PBEsol run on TiSn2SiO8 [P3m1] finished: cell volume per atom = 24.3 Å³ per atom
PBE run on Ge5SiN8 [R-3m], +2.25% biaxial strain in the (11-20) plane, other dimensions held finished: calculated energy band gap = 1.49 eV
r2SCAN run on K2TaNbO6 [P4/mmm] (remark: doubtful: it includes the strain energy of another functional's geometry) finished: formation enthalpy = -2.88 eV atom⁻¹
rigid-ion Morse (force field) run on ScZnAlO4 [R3m] finished: C44 = 78.00 GPa
MACE-MPA-0 (machine-learned potential) run on Pt3Pd2Ni3Si4 [Pm] finished: formation enthalpy = -0.59 eV atom⁻¹
LDA run on KNbO3 [Pm-3m] finished: cell volume per atom = 12.2 Å³ per atom; vs measured: KNbO3 (P4mm): volume 12.98 Å³/atom (diffraction)
PET-OMAD-S (machine-learned potential) run on Li2Ag3In3 [Cm], +1.5% biaxial strain in the (001) plane finished: E(ε) − E(0) = 2.696 meV/atom, half-trace of the in-plane stress tensor (compression negative) = 1.560 GPa
LDA run on FePtB2 [Amm2] finished: calculated energy band gap = 0.00 eV
PBE run on Fe3Ge [Pm-3m] finished: near-Fermi-level density of states (DOS, window half-width ≈ 0.2 eV) = 0.738 states/eV per atom, Fermi velocity averaged over the Fermi surface = 2.552 10⁵ m/s, spin polarization near E_F = -54.16 %, highest spin magnetic moment among all atomic sites = 2.176 Bohr magnetons, direction-averaged Drude plasma frequency = 3.651 eV, ρ_0λ averaged over transport directions = 11.43 10⁻¹⁶ Ω m²; vs measured: ordered moment 2.2 μB (for Fe, by magnetisation measurements)
r2SCAN run on HgZnSe2 [P3m1] finished: B_0 = 55 GPa
PBEsol run on SrMgSe2 [R-3m], -1.5% biaxial strain in the (0001) plane finished: E(ε) − E(0) = 3.629 meV/atom, half-trace of the in-plane stress tensor (compression negative) = -1.559 GPa
TPSS run on SnGeO4 [Cmmm], +1% biaxial strain in the (001) plane finished: wavenumber of the lowest-lying optical phonon at the Brillouin zone centre (negative if imaginary) = 121.5 cm^-1
HSEsol run on BaSrZrTiO6 [Pmm2], +4.5% biaxial strain in the (001) plane finished: calculated energy band gap = 3.64 eV
PBE+D3(BJ) run on W2Mo2S5Se3 [P3m1] finished: cell volume per atom = 18.2 Å³ per atom
PBEsol run on GaAlB2N4 [Cm], +2.4% biaxial strain in the (001) plane finished: conduction-band effective mass = 0.57 m0
LDA run on SnSiO4 [Cmmm], +1.6% biaxial strain in the (100) plane (remark: without LO-TO splitting) finished: ω_max(Γ) = 823 cm^-1
PBEsol run on FePt3Ni2 [P2/m], -1.6% biaxial strain in the (001) plane finished: maximum distance from Pt to its first-shell neighbors = 2.726 angstrom, out-of-plane strain normal to (001) = 1.307 %
BLYP run on NaSbTe2 [R-3m] finished: cell volume per atom = 34.7 Å³ per atom
PBE run on ScGa2AlO6 [R3], +2.4% uniaxial strain along [0001], other dimensions held finished: conduction-band effective mass = 0.37 m0
LDA (VWN) run on cubic LaAlO3 [Pm-3m], +1.5% uniaxial strain along [111] finished: calculated smallest direct gap = 3.487 eV; vs measured: unstrained LaAlO3 (perovskite, R-3c): band gap 5.6 eV
PBEsol run on zirconium dioxide [Pca21], +2% biaxial strain in the (100) plane (remark: doubtful) finished: conduction-band effective mass = 1.59 m0
PBE run on MgCd3O4 [P3m1], +1% uniaxial strain along [0001] finished: cell volume per atom = 15.9 Å³ per atom
WC run on HfN [P63/mmc] (remark: doubtful: the k-mesh, or the interpolation on it, may be too coarse) finished: Fermi velocity averaged over the Fermi surface = 4.852 10⁵ m/s
MACE-MPA-0 (machine-learned potential) run on CaAgGaSb2 [P3m1], -2% biaxial strain in the (0001) plane finished: E(ε) − E(0) = 5.562 meV/atom, half-trace of the in-plane stress tensor (compression negative) = -1.617 GPa